First-principles data

Task: estimate the SevenNet-l3i5 (machine-learned potential) result for TiNiSi₂ [Pmn2₁].
Answer: V/N 13.3 A^3/atom

Q: What does PBE give for a film with its surfaces parallel to the (112̄0) planes of Hf (about 10 Å thick, with Zr for the outermost Hf)?
A: The work function Φ is 3.08 eV.

Q: What does revPBE+D3 give for AlBP₂ [P4̄m2] (remark: doubtful: the cell and its end members may not have kept one structure)?
A: The BP–AlP mixing energy (F4̄3m endmembers as reference) is 252.9 meV per atom.

Task: estimate the PBEsol result for a (112̄0) slab of Li₂NbBiO₆ [R3̄] (10.5 Å film).
Answer: ionization potential 7.15 eV

Q: What does LDA+U give for a nanosheet of NiClBr [R3m] (2 layers)?
A: The largest on-site spin moment is 1.659 μ_B.

Task: estimate the PBE0 result for a strontium-for-potassium substitution in KLuS₂ [R3̄m] (14.3% Sr).
Answer: theoretical largest eigenvalue gap in the neighborhood of the Fermi level 2.835 eV, theoretical electronic gap between occupied and empty levels 0.317 eV, net μ_spin per cell 1 μ_B and largest on-site spin moment 0.061 μ_B
When KLuS2 (R-3m) is measured, the optical gap is 4.03 eV (at room temperature, by photoluminescence excitation, on Eu-doped single-crystalline platelets).

Task: estimate the MACE-MPA-0 (machine-learned potential) result for Pd₄Au₃Ag₂In₃ [Imm2] (remark: without LO-TO splitting).
Answer: ω_max(Γ) 151 cm-1

Task: estimate the PBE0 result for Cd3Zn3S5Te [P3m1].
Answer: theoretical largest eigenvalue gap in the neighborhood of the Fermi level 1.780 eV and theoretical electronic gap between occupied and empty levels 1.780 eV